At the DFT-r2SCAN level, B5AlAs2Sb4 (space group P3m1) shows a calculated E_gap of 0.00 eV.

At the PET-OMat-S (machine-learned potential) level, TiPt2Ge3 (space group Pm) shows a lowest ω_opt(Γ) (< 0 if imaginary) of 70.63 cm-1.

At the DFT-HSE06 level, CdZn3SeTe3 (space group Amm2) shows a calculated E_gap of 1.81 eV.

At the DFT-PBEsol level, TaVGe (space group Imma) shows a formation energy of -0.30 eV atom⁻¹.

At the vdW-DF level, YScCSe (space group P-3m1) shows an average DOS within approximately ±0.2 eV of the Fermi level of 0.053 states/eV per atom.

According to r2SCAN-L, MgHg5S3Se3 (space group P3m1) has a calculated E_gap of 0.00 eV.

According to SOGGA, SrCaGe2 (space group Amm2) has an average DOS within approximately ±0.4 eV of the Fermi level of 0.421 states/eV per atom and a formation energy referenced to the Cmcm phases of SrGe and CaGe of 10.52 meV atom⁻¹.

At the MACE-MPA-0 (machine-learned potential) level, tungsten trioxide (space group P-421m) (-0.75% (001) biaxial strain) shows a volume of 14.4 Å^3/atom. Experimentally, unstrained WO3 (P21/c) has a volume of 13.24 Å³/atom (diffraction).

At the r2SCAN-L level, A15 Ta3Sn shows a volume of 18.7 Å^3/atom. Measurements on it find a volume of 18.36 Å³/atom (diffraction).

At the DD-r2SCANH level, K2HfCl2Br4 (space group C2/m) shows a calculated direct gap Eg,dir of 6.012 eV.

At the DFT-PBEsol level, InAl4SbAs4 (space group Imm2) shows a speed of sound (longitudinal, polycrystalline) of 5.069 km/s, a S-wave velocity of the polycrystalline material of 2.821 km/s and a Debye temperature (elastic) of 319.8 K.

According to MACE-MPA-0 (machine-learned potential), orthorhombic bismuth metasilicate (space group Cmc21) (-1.5% (100) biaxial strain) has a volume of 14.3 Å^3/atom.

At the DFT-HSE06 level, SrAsH (space group P21/m) (-0.8% (010) biaxial strain) shows a calculated E_gap of 1.21 eV.

According to MS-PBEl, Mo2AlRh (space group Cmmm) has a volume of 14.8 Å^3/atom.

At the SevenNet-l3i5 (machine-learned potential) level, Sc3SiC (space group Pm-3m) shows a formation energy of -0.73 eV atom⁻¹.

At the DFT-PBEsol level, Cd4HgTe5 (space group I-4) shows a directional harmonic mean hole mass ⟨1/mh*⟩⁻¹ of 0.085 m₀, a VRH shear modulus G of 14.16 GPa, an isotropic Young's modulus in the Voigt–Reuss–Hill (VRH) scheme of 38.13 GPa, a single-crystal elastic constant C11 of 56.91 GPa and a single-crystal elastic constant C12 of 31.71 GPa.

At the GW (G₀W₀@r2SCAN) level, LaYO3 (space group P-3m1) shows a calculated direct gap Eg,dir of 5.531 eV.

According to PET-OMAD-S (machine-learned potential), SrAuZnGa2 (space group I-4m2) has a lowest ω_opt(Γ) (< 0 if imaginary) of 45.09 cm-1.

At the DFT-r2SCAN level, YPd2Al3 (space group P6/mmm) (under biaxial strain of +3% in the (10-10) plane, other dimensions fixed) (remark: without LO-TO splitting) shows an ω_max(Γ) of 421 cm-1.

According to SevenNet-l3i5 (machine-learned potential), Ti2MoC2 (space group Cm) has a volume of 12.0 Å^3/atom.

According to SevenNet-0 (machine-learned potential), BaZnTiSe4 (space group P4/nbm) has a formation energy of -1.31 eV atom⁻¹.

According to vdW-DF2, Ti2W (space group I4/mmm) (+3% biaxial strain in the (001) plane) has an average DOS within approximately ±0.2 eV of the Fermi level of 1.953 states/eV per atom, a ⟨vF⟩ of 2.317 10⁵ m/s, a strain-induced change in total energy of 12.07 meV atom⁻¹ and a mean biaxial stress (tension positive) of 3.132 GPa.

At the MACE-MPA-0 (machine-learned potential) level, EuFeCoP2 (space group I-4m2) shows a volume of 14.8 Å^3/atom.

According to rVV10, CaZnCdGaAl (space group C2) has an average DOS within approximately ±0.4 eV of the Fermi level of 0.335 states/eV per atom.

According to MACE-MPA-0 (machine-learned potential), BaLaNb2O6 (space group P4/mmm) has a lowest ω_opt(Γ) (< 0 if imaginary) of -79.31 cm-1.

According to DFT-HSE06, TaGa2Al3 (space group P-4m2) has a formation energy of -0.14 eV atom⁻¹.

At the evGW0@PBEsol level, silica (space group I4/m) shows a calculated E_gap of 9.63 eV. Measurements on SiO2 (phase not stated) find a band gap of 8.8 eV (approximate value).

According to DFT-PBEsol, η-AuSn4 (space group Ccce) (+1.6% [100] uniaxial strain) (remark: without LO-TO splitting) has an ω_max(Γ) of 139 cm-1.

According to B3LYP, RbNa2CuSe2 (space group I4mm) has a calculated direct gap Eg,dir of 3.577 eV and a median energy of optical excitations of 6.829 eV.

According to DFT-HSE06, BaRhCoP2 (space group I-4m2) (keeping the BaRhCoAs2 lattice) has a lowest ω_opt(Γ) (< 0 if imaginary) of 66.56 cm-1.

According to r2SCAN+D4, NaH3N3C3O3Cl (space group R3m) has an εs of 4.1.

According to DFT-r2SCAN, Ge6SiC (space group P3m1) (+1.5% biaxial strain in the (0001) plane) has an average DOS within approximately ±0.2 eV of the Fermi level of 0.059 states/eV per atom, a strain-induced change in total energy of 5.347 meV atom⁻¹ and a mean biaxial stress (tension positive) of 2.816 GPa.